Calculations on VWGe₂Si₂ (P4mm) with hybrid DFT (HSE06) yield a calculated band gap of 0.0 eV. Calculations on Ga₂BN₂P (Imm2) (+1% uniaxial strain along [001]) with hybrid DFT (HSE06) yield a calculated band gap of 2.1 eV. With ωB97X, we obtain for ordered Si₀.₅Ge₀.₂₅Sn₀.₂₅ (Fmm2) a calculated smallest direct gap of 4.960 eV. Calculations on NbMoCuAl5 (Pmm2) with TPSS yield a density of states within about 0.2 eV of the Fermi level of 0.329 states/eV per atom. With r²SCAN+D3(BJ), we obtain for IBr (P2₁/c) (at 2 GPa) (remark: doubtful: it relaxed to a cell whose proportions differ from the given one's by over 8%; without LO-TO splitting) a highest zone-center phonon of 229 cm⁻¹. With BEEF-vdW, we obtain for ordered PbSn₀.₅Si₀.₅As₂ (I4̄) a volume of 29 Å³ per atom. Calculations on BeHgZnSe₃ (Imm2) with DFT-PBEsol yield a formation energy of -0.5 eV per atom. Calculations on Cs₃CuF₆ (P1̄) with r²SCAN+D3(BJ)-ATM yield a volume of 20 Å³ per atom. With MS-B86bl, we obtain for WRuCoPd (Pmmm) a calculated band gap of 0.0 eV. Calculations on NaLi₂GaI₄ (I4/mmm) with DFT-PBEsol yield an elastic Debye temperature of 173.8 K. With PET-OMAD-S (machine-learned potential), we obtain for Ga₂AlP₂N (Cm) a shear modulus (Hill average) of 55.20 GPa, a Young's modulus (Hill average) of 140.1 GPa, a Poisson's ratio (Hill average) of 0.269, a Vickers hardness (empirical estimate) of 8.336 GPa, a longitudinal speed of sound in a polycrystal of 6.596 km/s and a transverse speed of sound in a polycrystal of 3.708 km/s. With TM, we obtain for HfZr2 (P6/mmm) (-1% biaxial strain in the (0001) plane) a volume of 22 Å³ per atom. With DFT (r2SCAN), we obtain for SrZrP₂O₈ (C2/m) an electron effective mass of 1.93 electron masses. Calculations on ordered Ba₂AsCl₀.₅Br₀.₅ (P2/m) with DFT (r2SCAN) yield a formation energy of -2.0 eV per atom. Experiment gives TeO2 (alpha-TeO2 (paratellurite), P41212) at ambient pressure a smallest direct gap of 3.79 eV (powder, diffuse reflectance spectroscopy). Calculations on TeO₂ (C2) (at 3 GPa) with BEEF-vdW yield a calculated smallest direct gap of 3.070 eV. Calculations on Mo₄MgGeC₂ (P6̄m2) with DFT-PBEsol yield a lowest optical phonon at the zone centre (negative if imaginary) of 77.74 cm⁻¹, a resistivity from phonons at 300 K (in the basal plane) of 22.16 μΩ cm, a resistivity from phonons at 300 K (along c) of 247.7 μΩ cm, an electron-phonon coupling constant λ of 0.548 and an electrons' mean free path at 300 K of 4.015 nm. With DFT-PBEsol, we obtain for Ag₃Ge (Pm3̄m) a volume of 17 Å³ per atom. Calculations on cristobalite-type BAsO4 (I-4) (-2.4% biaxial strain in the (110) plane) with DFT (r2SCAN) yield an energy relative to the unstrained cell of 6.400 meV/atom and a mean in-plane stress, positive in tension of -3.354 GPa. Calculations on SrAlPt₂Sn (I4̄m2) with GAM yield a calculated band gap of 0.0 eV. Calculations on ordered In₀.₂₅Al₀.₇₅P₀.₂₅As₀.₇₅ (Pmm2) (at 2 GPa) with DFT (r2SCAN) yield a static dielectric constant of 11. Calculations on AuCrS₂ (R3̄m) (+2% biaxial strain in the (10-10) plane) with WC yield a largest spin moment on one atom of 2.885 μB. With DFT (r2SCAN), we obtain for ordered Sn₀.₅Ge₀.₅Te (Pm) a volume of 31 Å³ per atom. With MGGAC, we obtain for FePdCu₂ (P4mm) (+1% uniaxial strain along [100]) a density of states within about 0.2 eV of the Fermi level of 0.511 states/eV per atom, a mean Fermi velocity of 4.820 10⁵ m/s, a spin polarisation near the Fermi level of -45.83 % and a largest spin moment on one atom of 3.199 μB. With rev-vdW-DF2, we obtain for In₆P₄SbAs (Cm) a calculated band gap of 0.0 eV. Calculations on TiWV₂Ge₂ (P4mm) with DFT-PBEsol yield a volume of 14 Å³ per atom. In experiments on PdCu (Pm-3m), the formation enthalpy is -25.3 kJ/mol, or -0.131 eV/atom. Calculations on B2 PdCu (Pm-3m) with RPA@r²SCAN yield a formation energy of -0.2 eV per atom. With DFT-PBEsol, we obtain for Ba2Ca2BiTe2Br (I4/mmm) (remark: doubtful: the cell and its end members may not have kept one structure) an energy of mixing from Ba4BiTe2Br and Ca4BiTe2Br in the I4/mmm structure of 62.84 meV/atom. As measured, unstrained ZnO (P63mc) has a highest zone-centre phonon of 551.7 cm⁻¹ (single crystal, 10 K, inelastic neutron scattering). Calculations on wurtzite ZnO (+2.4% biaxial strain in the (10-10) plane) with hybrid DFT (HSE06) (remark: without LO-TO splitting) yield a highest zone-center phonon of 534 cm⁻¹. With HSEsol+SOC, we obtain for HfScRh2Cu2Si4 (C222) a calculated band gap of 0.0 eV. With DFT (r2SCAN), we obtain for Sr3Sc2O6 (I4/mmm) (-1.2% biaxial strain in the (001) plane) a strain normal to the (001) plane of 0.855 %. With MACE-MPA-0 (machine-learned potential), we obtain for TaRu₂Al₃ (P4mm) a bulk modulus of 192 GPa. With DFT-PBEsol, we obtain for SrCa₂LiN (P4/mmm) (on the lattice of SrCa2AgN) a density of states within about 0.2 eV of the Fermi level of 0.699 states/eV per atom, a Drude plasma energy (mean over directions) of 3.246 eV, a Drude plasma energy (in the basal plane) of 3.228 eV, a Drude plasma energy (along c) of 3.281 eV, a resistivity times mean free path, ρλ (mean over directions) of 18.09 10⁻¹⁶ Ω m² and a resistivity times mean free path, ρλ (in the basal plane) of 18.52 10⁻¹⁶ Ω m².